Computed values

Hf2Si (P6_222, hexagonal) by DFT (r2SCAN) → heat of formation -0.77 eV atom⁻¹; vs measured: Hf2Si (I4/mcm): formation enthalpy = -190 kJ/mol (298 K)
CaNb2O4 (Pbcm, orthorhombic) by DFT-PBEsol → heat of formation -2.78 eV atom⁻¹
Cu2ZnSnS4 (I-4) by DFT (r2SCAN) → heat of formation -0.57 eV atom⁻¹; vs measured: formation enthalpy = -468 kJ/mol (at 298 K, by reaction calorimetry from simple sulphides)
Cd9O2S7 (P-4m2, tetragonal) by r2SCAN+rVV10 → heat of formation -0.86 eV atom⁻¹
Ta2Si (P6_3/mmc, hexagonal) by DFT (r2SCAN) → heat of formation -0.09 eV atom⁻¹; vs measured: Ta2Si (I4/mcm): formation enthalpy = -30 kcal/mol (298 K)
normal spinel Mg2SnO4 by DFT (r2SCAN) → heat of formation -2.47 eV atom⁻¹
MnFe (Pmma, orthorhombic) by DFT (r2SCAN) → heat of formation 0.14 eV atom⁻¹
ordered Ba1.75Sr0.25PbTiO6 (P-43m, cubic) by DFT (r2SCAN) → heat of formation -2.65 eV atom⁻¹
hexagonal epsilon-NbN by DFT (r2SCAN) → heat of formation -1.33 eV atom⁻¹; vs measured: NbN (phase not stated): formation enthalpy = -237.42 kJ/mol, or -1.2304 eV/atom (298 K)
NbMo2BC (Cmcm, orthorhombic) by DFT (r2SCAN) → heat of formation -0.39 eV atom⁻¹
delta-WN (P-6m2) by DFT (r2SCAN) → heat of formation -0.15 eV atom⁻¹; vs measured: formation enthalpy = -24.5 kJ/mol (δ, WC-type, 298 K)
YRe4Si2 (Cmmm, orthorhombic) by DFT (r2SCAN) → heat of formation -0.48 eV atom⁻¹
Ta2SiC (P63/mmc) by DFT (r2SCAN) → heat of formation -0.57 eV atom⁻¹
Ti4Ta9V5Ge6C12 (P3m1, trigonal) by DFT (r2SCAN) → heat of formation -0.68 eV atom⁻¹
Li4Re2O9 (P-3c1, trigonal) by DFT (r2SCAN) → heat of formation -2.03 eV atom⁻¹
SrLa5Ga5SiO18 (P3, trigonal) by DFT (r2SCAN) → heat of formation -2.98 eV atom⁻¹
Ti2N2S (P-3m1, trigonal), no spin by vdW-DF-cx → heat of formation -1.54 eV atom⁻¹
Ti4Al2O (P-3m1, trigonal) by DFT (r2SCAN) → heat of formation -1.00 eV atom⁻¹
Rb2CaHf3O8 (R-3m, rhombohedral) by DFT (r2SCAN) → heat of formation -3.23 eV atom⁻¹
W6RuC7 (P-6m2) by DFT (r2SCAN) → heat of formation -0.04 eV atom⁻¹
PrPt4Ga (P-6m2) by DFT (r2SCAN) → heat of formation -0.85 eV atom⁻¹
BiGaGe6O16 (P-1, triclinic) by DFT (r2SCAN) → heat of formation -1.68 eV atom⁻¹
NdMg3Pt2 (P6/mmm) by DFT (r2SCAN) → heat of formation -0.77 eV atom⁻¹
Y2IrTaO7 (Imma, orthorhombic) by DFT (r2SCAN) → heat of formation -2.94 eV atom⁻¹